triclinic Cu₁₄MgO₁₆ (P1̄) / r2SCAN+U+rVV10 / bulk modulus B_0: 121 GPa
Cu3Sn (P63/mmc) / r2SCAN meta-GGA / bulk modulus B_0: 124 GPa [measured: Cu3Sn (Pmmn): bulk modulus = 113.8 GPa (ultrasonic pulse-echo)]
kesterite Cu2CdGeS4 (I-4) / r2SCAN+rVV10 / bulk modulus B_0: 80 GPa
tetragonal Al₂CuTi (P4/mmm) / r2SCAN meta-GGA / bulk modulus B_0: 127 GPa